Calculated properties

Task: estimate the LDA result for BiO6ScZn2 (R3).
Answer: atomic volume 11.4 Å3/atom

Task: estimate the PET-OMat-S+D3(BJ) (machine-learned potential) result for ceria (CeO2) (biaxially strained by +1% in the (001) plane).
Answer: atomic volume 13.5 Å3/atom
In experiments on unstrained CeO2 (Fm-3m), the volume is 13.20 Å³/atom (diffraction).

Q: What does PBEsol give for Ba2CuO3 (Immm) (-0.5% uniaxial strain along [001])?
A: The atomic volume is 16.5 Å3/atom.

Q: What does N12 give for GaInN2 (P-4m2)?
A: The atomic volume is 13.2 Å3/atom.

Q: What does MACE-MPA-0 (machine-learned potential) give for V2NbNi (P4/mmm)?
A: The atomic volume is 14.3 Å3/atom.

Task: estimate the LDA result for Cl4Pb (I-42m).
Answer: atomic volume 26.9 Å3/atom
Experimentally, Cl4Pb (C2/c) has a volume of 30.40 Å³/atom (150 K, diffraction).

Q: What does r2SCAN give for AsCo2SiY (I4mm)?
A: The atomic volume is 15.1 Å3/atom.

Task: estimate the optB86b-vdW result for AcK2ScSe4 (P2/m).
Answer: atomic volume 30.0 Å3/atom